Computed values

When a (001) slab of pyrite-type ruthenium diselenide (5.9 Å slab) is calculated with HSE06@PBE, the valence band maximum below the vacuum level is 5.4 eV. When a two-dimensional structure of MoSSe is calculated with r2SCAN, the E_vac − E_CBM is 4.2 eV. When Zn substituting for In in Al3InN4 in P-43m (1 in 4) is calculated with PBE, the net magnetic moment of the simulation cell (spin only) is 0.999 Bohr magnetons and the maximum local spin moment is 0.111 Bohr magnetons. We ran BLYP on a (001) slab of HfNbO₄ in P2₁/c (10.6 Å slab) (remark: doubtful: it includes the strain energy of another functional's geometry) and found that its surface energy γ is 1.1 J/m². We ran PBE on a (110) slab of MoRu in Pm-3m (11.0 Å slab) (remark: doubtful: the cells may differ in a second way, such as a distortion that only some of them made, so their differences needn't come from the stated change) and found that its surface energy γ is 1.5 J/m². When a neutral titanium monovacancy in TiTaAl₂ in Pmmm (32-atom cell, μi = μi(pure element)) is calculated with PET-OMat-S (machine-learned potential), the energy of formation is 1.9 eV. We ran PBEsol on WAu₃ in Fm-3m and found that its average nearest-neighbour interatomic distance is 2.794 Å, its a is 6.451 Å, its W–neighbour distance averaged over the 8 closest atoms is 2.794 Å and its Au–neighbour distance averaged over the 8 closest atoms is 2.794 Å. When Zr3Ta2C5 in R-3m is calculated with r2SCAN (remark: doubtful: it includes the strain energy of another functional's geometry), the enthalpy of formation is -1.0 eV atom⁻¹. We ran BKS (force field) on a (001) slab of alpha-cristobalite silica in P4₁2₁2 (7.0 Å slab) and found that its surface energy γ is 3.1 J/m². In the lab, SiO2 (phase not stated) shows a mean surface energy of 0.287 J/m² (surface free energy in vacuo). When a two-dimensional structure of cadmium chloride (CdCl₂) in R-3m (number of layers: 1) is calculated with PBE+D3(BJ), the valence band maximum below the vacuum level is 8.0 eV. When a substitutional tantalum impurity at the tin site in SnSi₂Ge₃ in P3m1 (substitution level 1/4) is calculated with PBE, the density of states within about 0.4 eV of the Fermi energy is 0.184 states/eV per atom. When a sheet of PbO in P4/nmm (3 layers) is calculated with LDA, the valence band maximum below the vacuum level is 4.5 eV. When a two-dimensional structure of ZrPtS₂Se₂ in Pm (number of layers: 1) is calculated with PBE+D3(BJ), the average nearest-neighbour interatomic distance is 2.482 Å, the geometric thickness (center to center of the outermost atoms) is 3.344 Å, the a is 3.654 Å and the length of lattice vector b is 5.960 Å. We ran MACE-MPA-0 (machine-learned potential) on a neutral silicon monovacancy (next to 2 Co, 2 Ni and 6 Si) in CoNi₃Si₈ in Pmmm (24-atom cell, μi = μi(pure element)) and found that its energy of formation is 1.3 eV. When a two-dimensional structure of BiSbTe₃ in R3m (3L) is calculated with r2SCAN+rVV10 (remark: doubtful), the E_vac − E_CBM is 4.3 eV. We ran PBE on a (110) slab of CoPtNiAl₃ in C2/m (9.7 Å slab) and found that its average nearest-neighbour interatomic distance is 2.443 Å, its film thickness (nucleus to nucleus) is 8.478 Å and its shortest interatomic distance is 2.338 Å. When a (100) slab of chromium tantalate (CrTaO₄) in Cmmm (9.7 Å slab) is calculated with PBEsol, the density of states within about 0.2 eV of the Fermi energy is 0.400 states/eV per atom, the spin polarization near the Fermi level is 69.24 % and the maximum local spin moment is 2.390 Bohr magnetons. When a neutral In vacancy (next to 3 As and 3 P) in In3P2As in P-3m1 (24-atom cell) is calculated with PBEsol, the mean outward relaxation of the nearest neighbours around the defect is 0.035 Å and the largest displacement of a host atom is 0.116 Å. When a (100) slab of δ-NbNi₃ (8.4 Å slab) is calculated with PBEsol, the density of states within about 0.2 eV of the Fermi energy is 0.747 states/eV per atom. When a neutral Al vacancy (site 2 of 2) in GaAl2BAs4 in Cm (32-atom cell, from the pure elements) is calculated with PET-OMat-S (machine-learned potential), the energy of formation is 2.8 eV. We ran HSE06@PBE on a (11-20) slab of wurtzite cadmium sulfide in P6₃mc (4.1 Å slab) and found that its valence band maximum below the vacuum level is 6.8 eV. When CdS (P63mc) is measured, the ionisation energy is 7.26 eV (photoemission). When a substitutional carbon impurity at the nitrogen site (next to 1 Ge and 3 Zn) in zinc germanium nitride (ZnGeN₂) in P3m1 (substitution level 1/18) is calculated with PBE, the a is 3.211 Å, the cell parameter along the c axis is 5.382 Å, the ⟨d⟩ from the doped site to its 4 NNs is 1.942 Å and the volume change per atom is 0.284 %. When TiWGe₂Si₂ in F222 is calculated with r2SCAN, the calculated Eg is 0.0 eV. We ran PBEsol on HfTaN₂ in P-6m2 and found that its density of states within about 0.2 eV of the Fermi energy is 0.322 states/eV per atom and its average Fermi velocity is 4.955 10⁵ m/s.